First-principles data

crystal, symmetry, system, method, remark, result, experiment
WTiN, C2/m, -, PBEsol, -, lowest q = 0 optical phonon frequency ν_opt (minus sign if imaginary) 68.71 cm⁻¹, -
In4SbPBi2, I-4, -, PBEsol, -, lowest q = 0 optical phonon frequency ν_opt (minus sign if imaginary) 28.28 cm⁻¹, -
SrIn5, P6/mmm, [11-20]–[0001] shear strain: +2.25%, PBEsol, -, lowest q = 0 optical phonon frequency ν_opt (minus sign if imaginary) 34.50 cm⁻¹, -
Sc2N, I41/amd, -, r²SCAN, -, lowest q = 0 optical phonon frequency ν_opt (minus sign if imaginary) 198.9 cm⁻¹, -
Cu7Al, Fm-3m, keeping the Rh7Al lattice, HSE06, -, lowest q = 0 optical phonon frequency ν_opt (minus sign if imaginary) 87.03 cm⁻¹, -
Ga3AsS2, Immm, -, r²SCAN, -, lowest q = 0 optical phonon frequency ν_opt (minus sign if imaginary) -34.34 cm⁻¹, -
Sc2Ni2Ge, Immm, -, r²SCAN, -, lowest q = 0 optical phonon frequency ν_opt (minus sign if imaginary) 120.9 cm⁻¹, -
Zr3TiO8, P-43m, -, r²SCAN, -, lowest q = 0 optical phonon frequency ν_opt (minus sign if imaginary) 140.5 cm⁻¹, -
Pb4SSeTe2, R3m, -, HSE06, -, lowest q = 0 optical phonon frequency ν_opt (minus sign if imaginary) 26.46 cm⁻¹, -
Li3AgI4, I-42m, -, SevenNet-0 (machine-learned potential), -, lowest q = 0 optical phonon frequency ν_opt (minus sign if imaginary) 33.82 cm⁻¹, -
YHg2, P6/mmm, -, PBEsol, -, lowest q = 0 optical phonon frequency ν_opt (minus sign if imaginary) 40.94 cm⁻¹, -
CuInGa4S8, P-42m, -, r²SCAN, -, "lowest q = 0 optical phonon frequency ν_opt (minus sign if imaginary) 63.14 cm⁻¹; Tr(κL)/3 at 300 K 9.158 W/m-K; basal-plane (⊥ c) lattice thermal conductivity at T = 300 K 10.07 W/m-K; lattice thermal conductivity κL along c at 300 K 7.334 W/m-K; mean phonon thermal conductivity κph at 300 K, excluding phonon-isotope scattering 9.259 W/m-K", -
chalcopyrite MgSiN2, I-42d, -, r²SCAN, -, "lowest q = 0 optical phonon frequency ν_opt (minus sign if imaginary) 304.5 cm⁻¹; Tr(κL)/3 at 300 K 66.79 W/m-K; basal-plane (⊥ c) lattice thermal conductivity at T = 300 K 69.19 W/m-K; lattice thermal conductivity κL along c at 300 K 62.00 W/m-K; mean phonon thermal conductivity κph at 300 K, excluding phonon-isotope scattering 71.42 W/m-K", "MgSiN2 (Pna21): thermal conductivity = 23 W/(m K) (polycrystal, 300 K)"
NiCuSb2, P-3m1, "biaxial ε∥ = +1%, (11-20) plane", PBEsol, -, lowest q = 0 optical phonon frequency ν_opt (minus sign if imaginary) 112.1 cm⁻¹, -
Sc3In2AgSe8, R3m, -, r²SCAN, -, lowest q = 0 optical phonon frequency ν_opt (minus sign if imaginary) 46.68 cm⁻¹, -
CdHgS2, Pmc21, -, r²SCAN, -, "lowest q = 0 optical phonon frequency ν_opt (minus sign if imaginary) 22.19 cm⁻¹; Tr(κL)/3 at 300 K 1.422 W/m-K; mean phonon thermal conductivity κph at 300 K, excluding phonon-isotope scattering 1.435 W/m-K", -
SrAuAs, P-6m2, -, SevenNet-l3i5 (machine-learned potential), -, lowest q = 0 optical phonon frequency ν_opt (minus sign if imaginary) 28.79 cm⁻¹, -
SrCaI4, P2/m, -2% biaxial strain in the (100) plane, r²SCAN+D3(BJ), -, lowest q = 0 optical phonon frequency ν_opt (minus sign if imaginary) 39.61 cm⁻¹, -
MgZnPoTe, Cc, -, PET-MAD-S 1.6 (machine-learned potential), -, lowest q = 0 optical phonon frequency ν_opt (minus sign if imaginary) 48.52 cm⁻¹, -
4H-SnS2, P63mc, -, rVV10, -, lowest q = 0 optical phonon frequency ν_opt (minus sign if imaginary) 28.46 cm⁻¹, -
AgTaO3, R-3, -, PBEsol, -, lowest q = 0 optical phonon frequency ν_opt (minus sign if imaginary) 69.78 cm⁻¹, -
InAl4AsSb4, R3m, "under uniaxial strain of +1.5% in the [11-20] direction, other dimensions fixed", PBEsol, -, lowest q = 0 optical phonon frequency ν_opt (minus sign if imaginary) 30.02 cm⁻¹, -
BaSrS2O8, R-3, -, MACE-MPA-0+D3(BJ) (machine-learned potential), -, lowest q = 0 optical phonon frequency ν_opt (minus sign if imaginary) 67.02 cm⁻¹, -
CoPd3, P4/mmm, "biaxial ε∥ = -1%, (001) plane", HSE06, -, lowest q = 0 optical phonon frequency ν_opt (minus sign if imaginary) 92.35 cm⁻¹, -
HfNbRuZn, I4/mmm, [001]–[110] shear strain: +2.25%, MACE-MPA-0 (machine-learned potential), doubtful: it relaxed to a cell whose proportions differ from the given one's by over 8%, lowest q = 0 optical phonon frequency ν_opt (minus sign if imaginary) 70.00 cm⁻¹, -
CsAgS, P63/mmc, -, vdW-DF3-opt2, -, lowest q = 0 optical phonon frequency ν_opt (minus sign if imaginary) 49.08 cm⁻¹, -
SrCuBi, P63/mmc, -, MACE-MPA-0+D3(BJ) (machine-learned potential), -, lowest q = 0 optical phonon frequency ν_opt (minus sign if imaginary) 51.67 cm⁻¹, -
Pd5In, R32, -, PET-MAD-S 1.6 (machine-learned potential), -, lowest q = 0 optical phonon frequency ν_opt (minus sign if imaginary) 72.21 cm⁻¹, -
SrPt2Al9, P6/mmm, -, PBEsol, -, lowest q = 0 optical phonon frequency ν_opt (minus sign if imaginary) -102.4 cm⁻¹, -
CdHgSTe, Cm, [010]–[001] shear strain: +3.6%, r²SCAN, -, lowest q = 0 optical phonon frequency ν_opt (minus sign if imaginary) 19.31 cm⁻¹, -
LaAgCdSb2, P3m1, external pressure of 1 GPa, PET-OMat-S+D3(BJ) (machine-learned potential), -, lowest q = 0 optical phonon frequency ν_opt (minus sign if imaginary) 45.01 cm⁻¹, -
CsLiSe, P4/nmm, -, PET-OMat-S (machine-learned potential), -, "lowest q = 0 optical phonon frequency ν_opt (minus sign if imaginary) 52.95 cm⁻¹; Tr(κL)/3 at 300 K 0.953 W/m-K; basal-plane (⊥ c) lattice thermal conductivity at T = 300 K 1.187 W/m-K; lattice thermal conductivity κL along c at 300 K 0.484 W/m-K; mean phonon thermal conductivity κph at 300 K, excluding phonon-isotope scattering 0.958 W/m-K", -